Simulation summary

MgS (magnesium sulfide) (space group F-43m, #216) by PBEsol, with the gap widened to HSE06's => electronic part of the relative permittivity after widening the bandgap to that of HSE06 3.7, static dielectric constant ε0 with a scissor correction to the HSE06 gap 6.3
iron indium silicide (Fe8In2Si) (space group C2/m, #12) by r2SCAN meta-GGA => bulk modulus B 142 GPa
BiO(IO3) (bismuth oxyiodate) (space group Pca21, #29) by an optimally tuned hybrid with spin-orbit coupling => computed energy gap 3.8 eV; vs experiment: band gap = 3.0 eV (powder, UV-vis diffuse reflectance)
AgBTeS (space group Cc, #9) by Boltzmann equation in the hybrid HSE06 => κC/(κP + κC) at room temperature (phonon BTE, HSE06) 14.41 %, lattice thermal conductivity anisotropy ratio κ_max/κ_min at room temperature (BTE, HSE06) 1.86, smallest eigenvalue of κ_lat (HSE06, phonon BTE, T = 300 K) 0.68 W m-1 K-1, mode-averaged relative phonon linewidth ⟨Γ/ω⟩ (HSE06 + BTE, 300 K) 5.29 %, average lattice thermal conductivity at room temperature (HSE06) 0.956 W m-1 K-1